Computed values

HSE06 predicts that TiNbO4 (space group I-4m2, no. 119) (-1% [001] uniaxial strain) has a magnetization M of 0.1 μB/atom.

HLE17 gives CrGaNbVO8 (space group Cm, no. 8) a magnetization M of 0.3 μB/atom.

GAM predicts that NaNdSe2 (space group R-3m, no. 166) has a magnetization M of 0.8 μB/atom.

HSE06 gives CrNi2 (space group P63/mmc, no. 194) (same cell size and shape as CrRh2) a magnetization M of 1.8 μB/atom.

PBEsol gives MnPd3 (space group Pm-3m, no. 221) (same cell size and shape as MnNi3) a magnetization M of 0.9 μB/atom.

TASK gives KGdTe2 (space group R-3m, no. 166) (+0.8% [0001] uniaxial strain) a magnetization M of 1.8 μB/atom.

mBEEF predicts that hcp Co (uniaxial [1-100] strain of +2%, laterally clamped) has a magnetization M of 1.7 μB/atom. When unstrained Co (P63/mmc) is measured, the saturation moment per atom is 1.72 μB (single crystal, Magnetization curves down to 2.4 K).

r²SCAN+rVV10 gives Fe3Rh4Ge (space group P4/mmm, no. 123) (under an applied pressure of 8 GPa) a magnetization M of 1.6 μB/atom.

WC gives Ba2LaRuO6 (space group R-3, no. 148) (-1% [11-20] uniaxial strain) (remark: not the ground state) a magnetization M of 0.3 μB/atom.

PBEsol gives Ti2CoGa (space group F-43m) a magnetization M of 0.5 μB/atom.

HSE06 predicts that Mn4Pd3Cu (space group P4/mmm, no. 123) (remark: not the ground state) has a magnetization M of 2.3 μB/atom.

r2SCAN gives TaMnRu2 (space group P4/mmm, no. 123) a magnetization M of 1.0 μB/atom.

PBEsol+SOC gives Cu2CrGaO4 (space group C2/m, no. 12) a magnetization M of 0.0 μB/atom.

HSE06 gives Fe3PbSb2 (space group P-6m2) a magnetization M of 1.6 μB/atom.

r²SCAN+D3(BJ) gives ordered VI0.25Br1.75 (space group P3m1, no. 156) (remark: not the ground state) a magnetization M of 1.0 μB/atom.

SOGGA gives CoPd7 (space group Fm-3m, no. 225) (remark: doubtful) a magnetization M of 0.6 μB/atom.